Simulation summary

compound	symmetry	system	method	remark	result	lab value
WMoO6	P4cc	-	PBEsol	-	lattice constant a 5.212 Å; lattice constant c 7.931 Å; density 5.793 g/cm³; mean distance to the nearest neighbour 1.818 Å	-
Sn3S4Se2	-	two-dimensional crystal, +1.5% uniaxial strain in its plane, at right angles to a shortest lattice vector, other dimensions held	PBE+D3	-	electron affinity 5.2 eV	-
calcium aluminum zirconium oxide (CaAl2ZrO6)	R32	at 1.5 GPa	HSE06@PBE	-	calculated smallest direct gap 5.708 eV	-
scandium aluminum oxide (ScAlO3)	R3c	-	PBE	-	lowest optical phonon at the zone centre (negative if imaginary) 229.1 cm⁻¹	-
Mn2Ni4ZnGe	C2/m	+1.2% uniaxial strain along [001]	PBEsol	-	lattice constant a 7.625 Å; lattice constant b 3.721 Å; lattice constant c 7.499 Å; density 8.656 g/cm³; mean distance to the nearest neighbour 2.480 Å; shortest distance from Mn to its first shell of neighbours 2.473 Å	-
alpha-GaAsO4	-	-2% biaxial strain in the (0001) plane	PBE	-	strain normal to the (0001) plane 1.044 %	-
simple cubic Bi	Pm-3m	-	PBE	-	volume 35 Å³/atom	Bi (R-3m): volume = 35.07 Å³/atom (78 K, diffraction)
GeSi5N8	Pm	-2% biaxial strain in the (001) plane	HSE06@PBE	-	calculated band gap 5.7 eV	-
BaNiS2	P4/nmm	-2% uniaxial strain along [110]	vdW-DF2	-	volume 23 Å³/atom	unstrained BaNiS2 (P4/nmm): volume = 21.82 Å³/atom (diffraction)
Sn3GeO8	P2	-	PBEsol+U	-	mean electron effective mass 0.16 m_e	-
GeSi5	Pmma	-0.8% uniaxial strain along [010]	PBE	-	volume 21 Å³/atom	-
Hg8STe7	Pmmm	on the lattice of Sn8STe7	PBEsol	-	density of states within about 0.4 eV of the Fermi level 0.551 states/eV per atom	-
Ge3C2	Imm2	-	r²SCAN+rVV10	-	density of states within about 0.2 eV of the Fermi level 0.145 states/eV per atom	-
Zr3SiO8	P4/mmm	-	LDA	-	mean electron effective mass 0.32 m_e	-
intermetallic Au2In	Amm2	-3% biaxial strain in the (001) plane	optB88-vdW	-	density of states within about 0.2 eV of the Fermi level 0.270 states/eV per atom	-
platinum palladium chloride (PtPdCl8)	Imm2	-	RPBE	without LO-TO splitting	highest zone-center phonon frequency 336 cm-1	-
rock-salt CdS	Fm-3m	-	PBEsol	-	volume 20 Å³/atom	CdS (F-43m): volume = 24.81 Å³/atom (diffraction)
potassium zinc indium hydride (KZnInH6)	P-6m2	-	MACE-MPA-0 (machine-learned potential)	without LO-TO splitting	highest zone-center phonon frequency 1805 cm-1	-
hafnium zirconium sulfide (Hf3ZrS8)	P-42m	-	PBEsol	-	volume 20 Å³/atom	-
Ge3SiO8	R-3	+2.4% biaxial strain in the (0001) plane	rigid-ion Morse (force field)	-	energy relative to the unstrained cell 15.10 meV/atom; mean in-plane stress, positive in tension 11.12 GPa	-
TiSi2O6	C222	P2 order with 33% unlike pairs	HSE06	-	calculated band gap 5.2 eV	-
WC-type WN	-	-	AM05	without LO-TO splitting	highest zone-center phonon frequency 486 cm-1	-
cubic BaCl2	Fm-3m	-0.75% uniaxial strain along [001]	PBE	-	volume 33 Å³/atom	unstrained BaCl2 (Fm-3m): volume = 32.95 Å³/atom (diffraction)
Zn2STe	P3m1	-	Stillinger-Weber (force field)	-	volume 24 Å³/atom	-